Q: What does r2SCAN+SOC give for cubic perovskite BaFeO3?
A: The magnetic moment per atom is 0.80 μB/atom.
As measured, it has a saturation moment per atom of 0.7 μB (cubic perovskite, powder, in a saturating field, magnetisation).

Task: estimate the r2SCAN result for Mg5VO6 [C2/m].
Answer: conduction-band effective mass 0.36 m₀

Task: estimate the r2SCAN result for Ti3Co2Ag [P4/mmm].
Answer: volume per atom 14.6 A^3/atom

Task: estimate the PBEsol result for AgIn2PSe2 [I-4m2] (biaxially strained by -0.5% in the (001) plane).
Answer: calculated band gap 0.00 eV

Task: estimate the r2SCAN result for AuSnSb [P3m1] (at 3 GPa).
Answer: length of lattice vector a 4.051 Å, unit-cell parameter c 5.043 Å, density 10.13 g/cm^3, average nearest-neighbor distance ⟨dNN⟩ 2.777 Å, distance from antimony to the closest atom in its first coordination shell 2.774 Å and first-shell Sb bond distance (max.) 2.774 Å

Task: estimate the PBEsol result for Be3CdZn3Te7 [R3m].
Answer: bulk modulus B 52 GPa

Task: estimate the r2SCAN+rVV10 result for Zr4PdHg [P4/mmm].
Answer: volume per atom 21.0 A^3/atom

Task: estimate the r2SCAN result for Rh5Cd [P4/mmm] (-1.2% [110] uniaxial strain).
Answer: length of lattice vector a 2.725 Å, unit-cell parameter c 11.70 Å, density 11.98 g/cm^3, average nearest-neighbor distance ⟨dNN⟩ 2.661 Å, distance from rhodium to the closest atom in its first coordination shell 2.638 Å and first-shell Rh bond distance (max.) 2.889 Å

Task: estimate the PBEsol result for tetragonal perovskite SrRuO3 [I4/mcm] (-2% [001] uniaxial strain).
Answer: magnetic moment per atom 0.27 μB/atom
When unstrained SrRuO3 (Pnma) is measured, the saturation moment per atom is 0.32 μB.

Task: estimate the r2SCAN result for SrZrAu2 [P4/mmm].
Answer: formation enthalpy -0.60 eV atom⁻¹

Q: What does PBEsol give for Ta2CuPdAl2 [C2/m]?
A: The lowest zone-center optical phonon frequency (negative if imaginary) is 87.89 cm-1.

Q: What does r2SCAN+D3(BJ) give for ordered Hf0.25Zr0.75Cl2 [R3m]?
A: The direction-averaged hole mass mh (harmonic mean) is 0.638 m₀, the highest zone-center phonon frequency of the computed cell is 340.0 cm-1 and the alloy formation enthalpy from the R3m parent compounds ZrCl2 and HfCl2 is -0.184 meV/atom.

Task: estimate the PBEsol result for ZnIn2SiO6 [R3].
Answer: volume per atom 10.6 A^3/atom

Task: estimate the HSE06 result for TaNbSi [Fmmm].
Answer: calculated band gap 0.00 eV

Task: estimate the PET-MAD-S 1.6 (machine-learned potential) result for Sr4PBiO [I4mm].
Answer: lowest zone-center optical phonon frequency (negative if imaginary) 60.06 cm-1, orientation-averaged phonon thermal conductivity at 300 K 1.571 W/mK, 300 K lattice thermal conductivity (LTC) transverse to the c axis 1.757 W/mK, lattice thermal conductivity κL along c at 300 K 1.200 W/mK and mean κ_lat of the monoisotopic crystal at T = 300 K 1.574 W/mK

Task: estimate the SCC-DFTB (tight binding) result for Si [C2/m] (at 0.5 GPa).
Answer: volume per atom 21.1 A^3/atom
In experiments on Si (Fd-3m) at ambient pressure, the volume is 20.02 Å³/atom (diffraction).